First-principles data

PdNi3Ag2Sn2 [Pm]
functional: PBE
computed band gap E$_{g}$: 0.00 eV

trigonal Mo$_{2}$WNbS$_{8}$ [No. 156]
functional: PBE+D3(BJ)
computed band gap E$_{g}$: 0.00 eV

1T-platinum disulphide, constrained to the PtSe$_{2}$ lattice
functional: r²SCAN+rVV10
remark: doubtful: it relaxed to a cell whose proportions differ from the given one's by over 8%
computed band gap E$_{g}$: 0.75 eV
measured: unstrained PtS2 (P-3m1): band gap 0.7 eV (powder, quoted from Hulliger)

AuAg3 [Cmmm], -1.5% uniaxial strain along [001]
functional: PBE
computed band gap E$_{g}$: 0.00 eV